1. hexagonal diamond Si, (101̄0) face, 13.3 Å film, hydrogen-capped: DFT-PBE ionization energy 4.4 eV
2. rhombohedral PbSiC₂ (R3m, No. 160), (112̄0) face, 10.2 Å film: rSCAN ionization energy 4.1 eV
3. tetragonal In₃P₂Sb (I4̄m2, No. 119), (100) face, 6.5 Å film: HSE06+D3(BJ) ionization energy 5.0 eV
4. rhombohedral NaBiS₂ (R3̄m, No. 166), (112̄0) face, 6.1 Å film: revPBE ionization energy 4.4 eV
5. t-ZrO₂, (100) face, 9.0 Å film: DFT (LDA) ionization energy 5.5 eV
6. trigonal Ga₃PAsSb (P3m1, No. 156), (112̄0) face, 6.1 Å film: DFT-r2SCAN ionization energy 5.2 eV
7. K₂SiF₆, thin film exposing the (110) face, about 12 Å thick: DFT-PBE ionization energy 8.3 eV
8. BiInSe₃, neutral antisite In on the Bi sublattice (In_Bi) in a sheet, 35-atom cell: DFT-PBE (remark: doubtful) ionization energy 5.8 eV
9. rhombohedral BiSbSeTe₂ (R3m, No. 160), free-standing 2D crystal, 1 layer: r²SCAN+D4 (remark: doubtful) ionization energy 5.3 eV
10. rhombohedral ordered In₀.₅Ga₀.₅Se (R3m, No. 160), free-standing 2D crystal, 1 layer: DFT-PBEsol (remark: doubtful) ionization energy 6.1 eV
11. β-Si₃N₄, (0001) face, 7.3 Å film: HSE06@PBE ionization energy 6.7 eV
12. SnBiSbTe4 (R3m), sheet, 2 layers: DFT-r2SCAN (remark: doubtful) ionization energy 4.8 eV
13. trigonal HgSe (P3₂21, No. 154), (101̄0) face, 8.7 Å film: HSE06@PBE ionization energy 6.2 eV; vs expt.: HgSe (F-43m): ionisation energy = 5.8 eV (photoelectric threshold)
14. orthorhombic RbAlO₂ (Pna2₁, No. 33), (010) face, 11.9 Å film: DFT-PBEsol ionization energy 4.6 eV
15. monoclinic SnPtS₂Se₂ (C2/m, No. 12), free-standing 2D crystal, 2 layers: DFT (LDA) ionization energy 5.5 eV
16. γ-InSe (R3m, No. 160), free-standing 2D crystal, 3 layers: DFT (LDA) ionization energy 5.5 eV
17. Ga₂AlAs₃, thin film exposing the (112̄0) face, about 8 Å thick ({110} on the underlying cubic axes), with Sb for the outermost As: HSE06@PBE ionization energy 4.8 eV
18. anatase HfO₂, (001) face, 7.9 Å film: DFT-HSE06 ionization energy 6.9 eV
19. rock-salt MgS (Fm3̄m, No. 225), (001) face, 13.1 Å film: HSE06@PBE ionization energy 6.2 eV
20. monoclinic ordered GeS₀.₂Te₀.₈ (Cm, No. 8), (010) face, 4.2 Å film: DFT-PBE ionization energy 4.7 eV
21. LiF (Fm-3m), (001) surface, 10.0 Å film: rSCAN ionization energy 8.2 eV; vs expt.: LiF (Fm-3m): ionisation energy = 12.3 eV (approximate; called work function, vacuum level to valence band top)
22. rhombohedral BiSbTe₃ (R3m, No. 160), free-standing 2D crystal, 3 layers: PBE+D3(BJ) (remark: doubtful) ionization energy 4.7 eV
23. ordered Ba₀.₇₅Ca₀.₂₅BiS₂F, free-standing 2D crystal: DFT-r2SCAN (remark: doubtful) ionization energy 5.1 eV
24. TiWO5 (Pmn21), (100) surface, 7.6 Å film: DFT (LDA) ionization energy 7.1 eV
25. rhombohedral ordered InSe₀.₅S₀.₅ (R3m, No. 160), free-standing 2D crystal, 1 layer: r²SCAN+rVV10 (remark: doubtful) ionization energy 6.6 eV
26. ScInN2 (P3m1), (11-20) surface, 7.1 Å film: TPSS ionization energy 4.5 eV
27. monoclinic ordered Zr₀.₅Ti₀.₅O₂ (P2/c, No. 13), (001) face, 10.3 Å film: DFT (LDA) ionization energy 6.5 eV
28. monoclinic ordered GaSe₀.₅S₀.₅ (C2/m, No. 12), free-standing 2D crystal, 1 layer: r²SCAN+D3(BJ) ionization energy 6.2 eV
29. In2GaSe3 (Cm), sheet, 2 layers: PBE+D3(BJ) (remark: doubtful) ionization energy 5.5 eV
30. 2H-MoTe2 (P63/mmc), sheet, 1 layer: DFT-r2SCAN ionization energy 5.0 eV; vs expt.: MoTe2 (P63/mmc): ionisation energy = 4.9 eV ((0001) face, photoemission)
31. InGa2As3 (Imm2), (100) surface, 8.1 Å film: rSCAN ionization energy 5.2 eV
32. rutile TiO₂ (P4₂/mnm, No. 136), (110) face, 13.0 Å film: DFT-PBEsol ionization energy 7.4 eV; vs expt.: ionisation energy = 8 eV ((110) face)